{"compound": "AgSn", "space_group": "P63/mmc", "method": "r²SCAN", "remark": "doubtful", "cell parameter along the c axis [Å]": 5.566}
{"compound": "anti-Ruddlesden–Popper Ba4As2O", "space_group": "I4/mmm", "system": "+0.8% biaxial strain in the (100) plane", "experiment": "unstrained Ba4As2O (I4/mmm): c = 17.336 Å", "method": "PBEsol", "cell parameter along the c axis [Å]": 17.27, "mass density [g/cm^3]": 5.157, "mean nearest-neighbour distance [Å]": 2.903, "shortest O–X distance (X in the first shell) [Å]": 2.567, "longest O bond length in the first coordination shell [Å]": 2.597, "out-of-plane strain ε_⊥ for the (100) orientation [%]": -0.350}
{"compound": "Pb2SnNb3O9", "space_group": "P-3m1", "system": "+2% uniaxial strain along [11-20]", "method": "PBEsol", "cell parameter along the c axis [Å]": 6.866, "mass density [g/cm^3]": 8.041, "mean nearest-neighbour distance [Å]": 2.171, "shortest O–X distance (X in the first shell) [Å]": 2.013, "longest O bond length in the first coordination shell [Å]": 2.023, "mean strain normal to the load axis [%]": -0.865}
{"compound": "MgZnGe2O6", "space_group": "R3", "system": "+2.4% uniaxial strain along [11-20]", "method": "PBEsol", "cell parameter along the c axis [Å]": 13.77, "mass density [g/cm^3]": 5.513, "mean nearest-neighbour distance [Å]": 1.907, "shortest Zn–X distance (X in the first shell) [Å]": 1.987, "longest Zn bond length in the first coordination shell [Å]": 2.008, "mean strain normal to the load axis [%]": -0.656}